DFT results

| crystal | space group | system | method | remark | result | experiment |
|---|---|---|---|---|---|---|
| CoIn2SiO6 | R3 | - | r²SCAN | - | highest spin magnetic moment among all atomic sites 2.682 μB | - |
| Co4Pd3Ir | Immm | - | MACE-MPA-0 (machine-learned potential) | - | heat of formation 0.1 eV/atom | - |
| rhombohedral In₂ScBaO₆ | #148 | - | r²SCAN | - | density of states within about 0.2 eV of the Fermi energy 1.037 states/eV per atom | - |
| triclinic Hg₂SnGeBi₃P | #1 | - | PBEsol | - | atomic volume 31 Å³/atom | - |
| triclinic C₆H₆In₂F₂O₄ | #2 | pressure: 1 GPa | r2SCAN+D3(BJ)-ATM+SOC | - | atomic volume 10 Å³/atom | - |
| tetragonal Ti₄N₅ | #87 | applied [110]–[001] shear of +1.8% | LDA | - | density of states within about 0.2 eV of the Fermi energy 0.236 states/eV per atom | - |
| InTaP2O8 | C2/m | - | PBEsol | - | median photon energy of the optical transitions 6.701 eV | - |
| trigonal Sn₃TiS₈ | #156 | - | r2SCAN+D3(BJ) | - | heat of formation -0.8 eV/atom | - |
| Na3Ca3Sb2Bi | P-62m | on the lattice of Na3Sr3Sb2Bi | rVV10+U+SOC | - | calculated Eg^dir 0.184 eV | - |
| orthorhombic Co₂PdB | #63 | - | PET-OMat-S (machine-learned potential) | - | G_VRH 64.75 GPa; polycrystalline Young's modulus (Hill) 175.6 GPa; isotropic Poisson ratio (VRH) 0.356; longitudinal acoustic velocity (polycrystalline average) 5.589 km s⁻¹; polycrystalline transverse sound velocity 2.645 km s⁻¹; Debye temperature from elastic constants 404.1 K | - |
| trigonal Al₅Ag₄Ni | #156 | - | r²SCAN | - | atomic volume 16 Å³/atom | - |
| Na2VS2F | C2/m | - | PBEsol | - | heat of formation -1.6 eV/atom | - |
| tetragonal ordered LaNiSn₀.₅Si₀.₅As | #99 | +1% equibiaxial strain in (001) | HSE06 | - | atomic volume 22 Å³/atom | - |
| tetragonal potassium pentachlorooxomolybdate(V) (K₂MoOCl₅) | #107 | uniaxial strain ε = -3% along [100] | PBEsol | - | atomic volume 25 Å³/atom | unstrained K2MoOCl5 (Pnma): volume 25.21 Å³/atom (diffraction) |
| tetragonal Pd₂PtSc | #123 | - | PBEsol | - | heat of formation -0.9 eV/atom | - |
| InSb | R3m | on the lattice of BiSb | PBEsol | - | second-order elastic constant C13 17.53 GPa; second-order elastic constant C33 32.69 GPa; second-order elastic constant C44 14.14 GPa; isotropic Poisson ratio (VRH) 0.290; longitudinal acoustic velocity (polycrystalline average) 2.493 km s⁻¹; polycrystalline transverse sound velocity 1.355 km s⁻¹ | unstrained InSb (F-43m): Poisson's ratio 0.298 (isotropic average of measured elastic constants), longitudinal speed of sound 3.4 km/s, transverse speed of sound 1.91 km/s (293 K) |
| orthorhombic Sn₂HgSr | #63 | - | LDA | doubtful: it includes the strain energy of another functional's geometry | heat of formation -0.4 eV/atom | - |
| monoclinic Hg₂MgS₃ | #8 | - | GLLB-SC | - | electron effective mass 0.13 m₀ | - |
| Heusler AlCo₂Ti | - | - | r²SCAN | - | heat of formation -0.6 eV/atom | formation enthalpy -220 kJ/mol (powder, 298 K, high-temperature direct synthesis calorimetry) |
| orthorhombic PdCoRhV | #47 | - | PBEsol | doubtful | heat of formation -0.2 eV/atom | - |
| trigonal ordered Sr₀.₂₅Ca₀.₇₅Cu | #156 | - | PET-OMat-S (machine-learned potential) | - | second-order elastic constant C44 12.37 GPa; isotropic Poisson ratio (VRH) 0.295; longitudinal acoustic velocity (polycrystalline average) 3.773 km s⁻¹; polycrystalline transverse sound velocity 2.035 km s⁻¹; Debye temperature from elastic constants 223.4 K | - |
| NbW2 | Fd-3m | - | PET-MAD-S 1.6 (machine-learned potential) | - | G_VRH 111.2 GPa; polycrystalline Young's modulus (Hill) 286.9 GPa; second-order elastic constant C11 344.7 GPa; second-order elastic constant C12 170.0 GPa; second-order elastic constant C44 130.6 GPa; isotropic Poisson ratio (VRH) 0.290 | - |
| cubic CaHg₂Ge | #225 | - | r²SCAN | doubtful: the cell is unstable against strain in DFT | second-order elastic constant C11 45.95 GPa; second-order elastic constant C12 55.31 GPa; second-order elastic constant C44 12.63 GPa | - |
| Ga2Al3N5 | Imm2 | +6.75% shear strain between [001] and [100] | HSE06 | - | calculated energy gap 4.2 eV | Al0.6Ga0.4N (alloy, wurtzite, P63mc): band gap 4.72 eV (film, 295 K, optical transmission) |
| SrCrPO2 | P4/mmm | at 4 GPa | PBEsol | - | calculated energy gap 0.0 eV | - |
| triclinic C₅H₃ClN₂O₂ | #1 | pressure: 4 GPa | rVV10 | - | atomic volume 10 Å³/atom | C5H3ClN2O2 (P1) at ambient pressure: volume 11.50 Å³/atom (100 K, diffraction) |
| tetragonal Ga₂Ni₂PtIrTi₂ | #115 | - | HSE06 | - | calculated energy gap 0.0 eV | - |
| monoclinic Zn₄Ru₄MgLi₃ | #8 | - | HSE06 | doubtful: it includes the strain energy of another functional's geometry | heat of formation 0.0 eV/atom | - |
| orthorhombic AgHS | #26 | - | PBEsol | - | min. optical phonon freq. at Γ (imag. as negative) 25.43 cm^-1 | - |
| perovskite-type Mn4C | Pm-3m | +3.6% uniaxial strain along [001], other dimensions held | SevenNet-l3i5 (machine-learned potential) | - | elastic strain energy 12.83 meV per atom; uniaxial stress (tension positive) 9.859 GPa | - |
| CuPbMg2O4 | Pmm2 | - | rev-vdW-DF2 | - | heat of formation -1.6 eV/atom | - |
| tetragonal ordered SrRhGe₀.₅Si₀.₅ | #99 | - | MS2 | - | density of states within about 0.2 eV of the Fermi energy 0.506 states/eV per atom | - |